Simulation summary

Compound  Symmetry  System  Theory  Result  experiment
orthorhombic Br$_5$K$_2$NbO  Imm2  -  optB86b-vdW  V/N 29.7 Å³/atom  -
monoclinic AgBaS$_3$Y  C2/m  -  r2SCAN  V/N 24.8 Å³/atom  -
hexagonal Tc$_2$Y  P6$_3$/mmc  -  r2SCAN  V/N 18.3 Å³/atom  volume 18.43 Å³/atom (diffraction)
γ-indium monoselenide  -  gap: HSE06, wavelength: 589, thickness: 500  an independent-particle absorption spectrum (r2SCAN+rVV10, shifted to HSE06's gap)  theoretical absorption onset relative to the band gap 0.09 eV; polarization anisotropy of the absorption onset 1.20 eV; optical absorption coefficient α at 589 nm 2.62 per μm; theoretical maximum solar cell efficiency for a film 500 nm thick 27.6 %; refractive index at a wavelength of 589 nm 3.00; birefringence Δn at 589 nm 0.102  -
rhombohedral strontium plumbate  R$\bar{3}$  -  HSE06  theoretical E$_{gap}$ 2.86 eV  SrPbO3 (Pnma): band gap 1.76 eV (optical)
ScOI  R-3m  -  r2SCAN+D4, averaged at 300 K  average hole effective mass 0.69 m₀  -
YPd2Si2  I4/mmm  -  r2SCAN  magnetic moment 0.00 μB/atom  -
tetragonal In$_2$LiMg  I4/mmm  -  r2SCAN  hyperbolic window width ΔE 0.00 eV; L* 86; lowest plasma energy E$_p$ over electric-field directions 7.45 eV  -